compound	space group	theory	result	expt.
2H-WS2	-	DFT-HSE06	calculated minimum direct energy gap 2.29 eV	smallest direct gap 1.97 eV (spectroscopic ellipsometry)
rhombohedral ZnTe	R3m	DFT-HSE06	calculated minimum direct energy gap 2.25 eV	ZnTe (F-43m): band gap 2.26 eV (bulk)
trigonal Ge2Te3I4	P-3m1	DFT-HSE06	calculated minimum direct energy gap 1.30 eV	-
famatinite Cu3SbS4	I-42m	DFT-HSE06	calculated minimum direct energy gap 0.42 eV; calculated electronic band gap Eg with SOC included 0.41 eV	band gap 0.74 eV (famatinite, 298 K)